Pd₅Cu₅B₂ (space group No. 216) | DFT-r2SCAN | lattice parameter a: 10.516 Å [observed: a = 10.527 Å (293 K, diffraction)]
one rhenium atom on free-standing graphene with a six-atom hole (one ring) whose 6 rim atoms are replaced by oxygen | RPBE on r2SCAN+rVV10 geometries (remark: not checked against measurements; a lower state that displaces an atom of the sheet isn't counted) | ΔE‡ for passage through the sheet from the most stable site: 2.30 eV
non-crystalline Ga-Zn oxide of metal composition Ga:Zn = 2:1, O atom (bonded to 3 Ga at 1.88 to 1.95 Å), defect-free, quenched sample 1 | HSE06 on r2SCAN geometries (remark: such values missed their lab check; a learned potential made the glass) | oxygen-17 quadrupolar coupling C_Q: 6.89 MHz
amorphous In-Ga-Zn oxide (In:Ga:Zn = 3:1:2), O atom (bonded to 3 In and 1 Zn; 2.52 Å from the defect) at an O vacancy (charge +2; the missing O was bonded to 3 In and 1 Ga; nearest metals Ga at 2.2 Å, In at 2.3 Å, In at 2.4 Å, In at 2.5 Å and Zn at 3.2 Å) | LAK on r2SCAN geometries (remark: such values missed their lab check; a learned potential made the glass) | oxygen-17 quadrupolar coupling C_Q: 1.96 MHz